Computed values

Task: estimate the DFT (PBEsol) result for Ca$_2$SrZn$_3$ [No. 123].
Answer: calculated energy band gap 0.00 eV

Task: estimate the hybrid DFT (HSE06) result for Cr$_6$Ge$_4$MoV$_5$ [No. 5].
Answer: calculated energy band gap 0.00 eV

Q: What does hybrid DFT (HSE06) give for As$_2$NbTe$_2$V [No. 15]?
A: The calculated energy band gap is 0.00 eV.

Task: estimate the revTPSS result for As$_2$Cd$_2$PbSb$_2$Sn [No. 5].
Answer: calculated energy band gap 0.00 eV

Q: What does SCAN+rVV10 give for a (1 0 0)-oriented Hf$_3$Si surface [No. 139] (6.2 Å film)?
A: The calculated energy band gap is 0.00 eV.

Task: estimate the HSEsol result for a (1 1 0)-oriented Ag$_4$InSc$_5$ surface [No. 123] (7.2 Å film).
Answer: calculated energy band gap 0.00 eV

Q: What does DFT-LDA give for CaORu$_2$S$_5$ [No. 8]?
A: The calculated energy band gap is 0.00 eV.

Q: What does HISS give for a sheet of Nb2Sn3S7Se3 [Cm] (1 layer)?
A: The calculated energy band gap is 0.54 eV.

Q: What does hybrid DFT (HSE06) give for a (0001)-oriented iridium surface [No. 194] (6.6 Å film)?
A: The calculated energy band gap is 0.00 eV.
In experiments on bulk Ir (Fm-3m), the band gap is 0 eV (a metal, no gap).

Q: What does DFT (PBEsol) give for a (1 0 1)-oriented Co$_2$InNb$_2$ surface [No. 127] (7.0 Å film)?
A: The calculated energy band gap is 0.00 eV.

Q: What does HSE12 give for the (001) surface of TiTaMo2 [Cmcm] (9.0 Å film)?
A: The calculated energy band gap is 0.00 eV.

Q: What does hybrid DFT (HSE06) give for the (001) surface of Ta3Zn2N [P4132] (3.5 Å film)?
A: The calculated energy band gap is 0.00 eV.

Task: estimate the DFT-LDA result for AsHf$_2$SiTe$_2$ [No. 115].
Answer: calculated energy band gap 0.00 eV

Q: What does hybrid DFT (HSE06) give for a (0 1 0)-oriented Ti$_4$W surface [No. 11] (6.9 Å film)?
A: The calculated energy band gap is 0.00 eV.

Task: estimate the hybrid DFT (HSE06) result for HfTaZr [P3m1].
Answer: calculated energy band gap 0.00 eV

Task: estimate the DFT (PBEsol) result for Sn3Si2C [Cm].
Answer: calculated energy band gap 0.00 eV

Task: estimate the DFT (r2SCAN) result for Cu$_4$NiRh [No. 123].
Answer: calculated energy band gap 0.00 eV

Q: What does DFT (r2SCAN) give for V$_3$W [No. 71]?
A: The calculated energy band gap is 0.00 eV.

Q: What does hybrid DFT (HSE06) give for a (1 0 0)-oriented CuHfPd$_2$ surface [No. 139] (5.9 Å film)?
A: The calculated energy band gap is 0.00 eV.

Task: estimate the hybrid DFT (HSE06) result for the (010) surface of SrAg2GaSn [Imm2] (9.0 Å film).
Answer: calculated energy band gap 0.00 eV

Q: What does hybrid DFT (HSE06) give for Cu$_2$PS$_6$Sb [No. 8]?
A: The calculated energy band gap is 1.54 eV.

Task: estimate the hybrid DFT (HSE06) result for B$_2$IrLa$_2$N$_2$Rh [No. 115].
Answer: calculated energy band gap 0.00 eV

Task: estimate the DFT (r2SCAN) result for the (010) surface of Al2PN [Cm] (10.4 Å film).
Answer: calculated energy band gap 2.88 eV

Q: What does HSE12s give for the (101) surface of Ti4VGe3 [I4/mcm] (11.1 Å film)?
A: The calculated energy band gap is 0.00 eV.

Q: What does SOGGA give for a (1 0 0)-oriented Si$_2$VZr$_2$ surface [No. 127] (6.6 Å film)?
A: The calculated energy band gap is 0.00 eV.

Task: estimate the r²SCAN+rVV10 result for a (0 0 1)-oriented MgScZn$_3$ surface [No. 63] (6.5 Å film).
Answer: calculated energy band gap 0.00 eV

Task: estimate the HISS result for NbSe$_5$ [No. 63].
Answer: calculated energy band gap 0.00 eV

Q: What does DFT (r2SCAN) give for a (0 1 0)-oriented Cd$_3$SeTe$_4$Zn$_2$ surface [No. 44] (8.8 Å film)?
A: The calculated energy band gap is 1.66 eV.

Task: estimate the HSE12s result for a (11$\bar{2}$0)-oriented Al$_6$Cu$_3$Mn surface [No. 156] (4.1 Å film).
Answer: calculated energy band gap 0.00 eV

Task: estimate the TASK result for a (1 0 0)-oriented Cl$_2$Rb surface [No. 139] (4.5 Å film).
Answer: calculated energy band gap 3.23 eV

Q: What does DFT (PBEsol) give for the (100) surface of Sr4SbBr5 [C2/m] (9.2 Å film)?
A: The calculated energy band gap is 1.51 eV.

Q: What does DFT (PBEsol) give for the Al₆AuDy₂Si₄(10-11) surface [R-3m] (3.6 Å film) (remark: not the ground state)?
A: The calculated energy band gap is 0.00 eV.